{"formula": "rhombohedral CdPbS₂", "sg": "R3m", "case": "in the CdHgS₂ lattice", "xc": "HSE06@PBE", "calculated Eg^dir [eV]": 2.221}
{"formula": "tetragonal BiCuO₂", "sg": "P4mm", "xc": "optB88-vdW", "cell volume per atom [Å^3/atom]": 14.6}
{"formula": "tetragonal Co₃GaMn₃Pb", "sg": "P4mm", "xc": "DFT-r2SCAN", "remark": "doubtful: it includes the strain energy of another functional's geometry", "E_f [eV per atom]": 0.08}
{"formula": "hexagonal CNb", "sg": "P6₃/mmc", "case": "in the NbN lattice", "xc": "LAK", "N(E) within ~0.2 eV of EF [states/eV per atom]": 0.206}
{"formula": "h-BN", "sg": "P63/mmc", "case": "-0.8% uniaxial strain along [11-20]", "xc": "rev-vdW-DF2", "remark": "doubtful", "harmonic average of the effective mass of holes over crystal directions [m0]": 0.936}
{"formula": "monoclinic Ge₂MnMo", "sg": "P2₁", "case": "under biaxial strain of +1% in the (001) plane", "xc": "MACE-MPA-0 (machine-learned potential)", "strain energy Es [meV per atom]": 2.095, "mean biaxial stress (tension positive) [GPa]": 2.214}
{"formula": "GeZrO4", "sg": "Pc", "experimental value": "GeZrO4 (I41/a): highest zone-centre phonon 802 cm⁻¹ (powder, Raman spectroscopy)", "xc": "DFT-PBEsol", "remark": "without LO-TO splitting", "highest phonon wavenumber at q = 0 (without LO–TO splitting) [cm⁻¹]": 767}
{"formula": "MnI2", "sg": "P-3m1", "case": "at 8 GPa", "xc": "DFT-HSE06", "remark": "not the ground state", "total magnetic moment per atom [Bohr magnetons per atom]": 1.67}
{"formula": "monoclinic Ge₂O₈SiSn", "sg": "P2/m", "case": "under biaxial strain of +0.5% in the (001) plane", "xc": "MACE-MPA-0 (machine-learned potential)", "cell volume per atom [Å^3/atom]": 10.0}
{"formula": "tetragonal FeMn", "sg": "P4/mmm", "case": "under biaxial strain of -1.5% in the (100) plane", "xc": "MEAM (force field)", "cell volume per atom [Å^3/atom]": 11.9}
{"formula": "cubic O₃PbTi", "sg": "Pm3̄m", "xc": "DFT-HSE06", "calculated Eg^dir [eV]": 2.727}
{"formula": "rhombohedral Ba₂STe", "sg": "R3̄m", "case": "under biaxial strain of -0.75% in the (0001) plane", "xc": "PBEsol+D3", "strain energy Es [meV per atom]": 0.788, "mean biaxial stress (tension positive) [GPa]": -0.430}